{"formula": "Sr2HfPbO6", "sg": "C2/m", "xc": "MACE-MPA-0 (machine-learned potential)", "volume [Å³/atom]": 14.5}
{"formula": "CoCuAl", "sg": "Fmmm", "xc": "WC", "net moment [μB/atom]": 0.37}
{"formula": "ordered SrTi0.5Hf0.5O3", "sg": "P4mm", "xc": "PBE", "remark": "doubtful", "hole mass (harmonic mean over directions) [m_e]": 1.235}
{"formula": "LiZnF3", "sg": "Pnma", "xc": "PBE", "hole mass (harmonic mean over directions) [m_e]": 2.214}
{"formula": "Hf3Si3N8", "sg": "R3", "case": "+1.5% uniaxial strain along [1-100]", "xc": "PBEsol", "energy relative to the unstrained cell [meV/atom]": 1.269, "uniaxial stress, positive in tension [GPa]": 2.389}
{"formula": "HAlO2", "sg": "Pa-3", "case": "+2.4% uniaxial strain along [001]", "xc": "PBEsol", "volume [Å³/atom]": 6.9, "measured": "unstrained HAlO2 (Pnma): volume = 7.37 Å³/atom (diffraction)"}
{"formula": "ordered TlMg0.5Zn0.5H3", "sg": "Fm-3m", "case": "(110) plane strained biaxially by +2.4%", "xc": "PBE", "volume [Å³/atom]": 13.4}
{"formula": "cubic Li3Bi", "sg": "Fm-3m", "xc": "PBE0", "calculated band gap [eV]": 1.23, "measured": "band gap = 0.7 eV (thermal gap)"}